Calculated properties

* cubic perovskite FeBiO3: DFT-r2SCAN magnetic moment 0.75 μB per atom; vs experimental value: FeBiO3 (perovskite): saturation moment per atom = 0.01 μB (in a saturating field, 5 K, weak ferromagnetism of canted antiferromagnet, epitaxial film, SQUID magnetometry)
* MnCoPd3Pt3 [P-4m2]: DFT-PBEsol magnetic moment 0.92 μB per atom
* tetragonal AlLaSrO4 [No. 107]: DFT-PBEsol lattice constant a 3.755 Å, lattice constant c 12.42 Å, density 6.021 g/cm³, mean distance to the nearest neighbour 2.076 Å; vs experimental value: AlLaSrO4 (tetragonal, I4/mmm): density = 5.93 g/cm³
* monoclinic Sn4In3Au [No. 12]: DFT-PBE density 7.316 g/cm³, mean distance to the nearest neighbour 2.941 Å, lattice constant a 14.29 Å, lattice constant b 4.369 Å, lattice constant c 8.545 Å, β of the conventional cell 120.1 °
* Se3As2S11 [P-1], -1.6% uniaxial strain along [001]: PBE+D3(BJ) lattice constant a 7.766 Å, lattice constant b 9.573 Å, lattice constant c 10.90 Å, density 3.462 g/cm³, mean distance to the nearest neighbour 2.197 Å, shortest distance from As to its first shell of neighbours 2.137 Å
* trigonal WSiC2 [No. 156], -1.2% biaxial strain parallel to (0001): SevenNet-l3i5 (machine-learned potential) volume 11.3 Å³ per atom
* orthorhombic tridymite (SiO2) [No. 20], uniaxial strain ε = +4.5% along [010]: DFT-PBEsol lattice constant a 4.979 Å, lattice constant b 9.239 Å, lattice constant c 8.196 Å, density 2.117 g/cm³, mean distance to the nearest neighbour 1.615 Å, shortest distance from Si to its first shell of neighbours 1.609 Å; vs experimental value: SiO2 (C2221): a = 5.034, b = 8.755, c = 8.212 Å (diffraction, on the paper's own axes); unstrained SiO2 (α-tridymite, C2221): density = 2.26 g/cm³
* orthorhombic TaHfSi [No. 38], uniaxial strain ε = -1.5% along [010]: DFT-PBEsol computed band gap 0.00 eV
* tetragonal ordered PbHf0.5Ti0.5O3 [No. 107]: DFT-r2SCAN density 9.146 g/cm³, mean distance to the nearest neighbour 2.051 Å, lattice constant a 5.672 Å, lattice constant c 8.317 Å, mean distance from the Pb site to its 4 nearest neighbours 2.546 Å
* tetragonal ZnLiN [No. 131]: r2SCAN0 computed band gap 2.49 eV; vs experimental value: ZnLiN (F-43m): band gap = 1.98 eV (photoacoustic spectroscopy)
* orthorhombic ordered Sn0.5Ge0.5Te2 [No. 65]: DFT-PBE volume 33.9 Å³ per atom
* cubic ordered GaSb0.25As0.75 [No. 215]: BLYP computed band gap 0.00 eV; vs experimental value: GaSb0.25As0.75 (alloy, F-43m): band gap = 1.08 eV (film, 300 K, photoemission)
* TiCo2As12 [C2/c]: DFT-PBE formation energy -0.22 eV per atom
* cubic CrTe2 [No. 205]: rev-vdW-DF2 formation energy -0.10 eV per atom
* rhombohedral ZrIn2SnO6 [No. 155]: DFT-PBE volume 13.9 Å³ per atom
* Cd2SSe [P-4m2]: PET-OMAD-S (machine-learned potential) volume 26.4 Å³ per atom
* orthorhombic VWO4 [No. 65], ferromagnetic (010) planes stacked antiferromagnetically: DFT-HSE06 magnetic moment 0.00 μB per atom
* orthorhombic Pt3Zn3Si2 [No. 47], pressurized to 8 GPa: revTPSS (remark: doubtful: the k-mesh, or the interpolation on it, may be too coarse) density of states within about 0.2 eV of the Fermi level 0.268 states/eV per atom
* MoCrSi2 [P21], -1.6% biaxial strain in the (001) plane: MACE-MPA-0 (machine-learned potential) energy relative to the unstrained cell 8.065 meV/atom, mean in-plane stress, positive in tension -5.903 GPa
* cubic Mg3Ca [No. 225]: DFT-PBEsol volume 25.4 Å³ per atom
* orthorhombic MoCo6Cd4O16 [No. 42]: DFT-r2SCAN magnetic moment 0.00 μB per atom
* tetragonal ordered Ta0.5Nb0.5VO5 [No. 75]: HSEsol computed band gap 3.00 eV
* Bi4Se3Te3 [Pm]: MACE-MPA-0+D3(BJ) (machine-learned potential) formation energy -0.30 eV per atom
* TaNb2C3 [P-3m1]: PET-MAD-S 1.6 (machine-learned potential) volume 11.3 Å³ per atom
* Sn3SiGe4 [P3m1], -0.5% biaxial strain in the (11-20) plane: GFN1-xTB (tight binding) lowest optical phonon at the zone centre (negative if imaginary) 18.79 cm⁻¹
* trigonal In2NP [No. 164]: DFT (LDA) computed band gap 0.00 eV
* hexagonal RhLi [No. 187], -1% biaxial strain parallel to (0001): SevenNet-l3i5 (machine-learned potential) volume 13.4 Å³ per atom
* monoclinic AuLi3H4O4 [No. 8]: HSE06@PBE computed smallest direct gap 3.649 eV
* SnNbS4, sheet: DFT-PBEsol density of states within about 0.2 eV of the Fermi level 0.492 states/eV per atom
* trigonal ZrHf2S5Se [No. 156], -0.75% biaxial strain parallel to (0001): GLLB-SC computed band gap 1.15 eV
* hexagonal CoCu2Se3 [No. 187]: AM05 density of states within about 0.4 eV of the Fermi level 0.720 states/eV per atom, spin polarisation near the Fermi level -41.83 %, largest spin moment on one atom 1.715 μB
* tetragonal SnSi5 [No. 119]: MACE-MPA-0 (machine-learned potential) volume 22.7 Å³ per atom